Calculated properties

When the zirconium iron phosphide Zr2Fe12P7 (P-6, No. 174) is calculated with r2SCAN, the V/N is 11.7 Å^3/atom. Experiment gives it a volume of 12.00 Å³/atom (diffraction).